Calculated properties

PET-OMat-S (machine-learned potential) run on Pt1 S8 Zr3 [R3̄m], -2% (112̄0) biaxial strain finished: atomic volume = 22.0 A^3/atom
PBEsol run on Al2 Bi1 O6 Sc1 [I4̄2m] finished: atomic volume = 10.0 A^3/atom
MEAM (force field) run on Co4 Mn1 Ni3 [P4̄m2], -1.5% (100) biaxial strain finished: atomic volume = 11.0 A^3/atom
LDA run on rock salt lithium fluoride, 20 GPa finished: atomic volume = 6.3 A^3/atom; vs experimental value: LiF (Fm-3m) at ambient pressure: volume 8.17 Å³/atom (diffraction)